BaAl2 (Fd-3m): theory against experiment

Lattice constant a. Calculations give 8.511 Å with r2SCAN and 8.392 Å with PBEsol. In the lab it is 8.702 Å.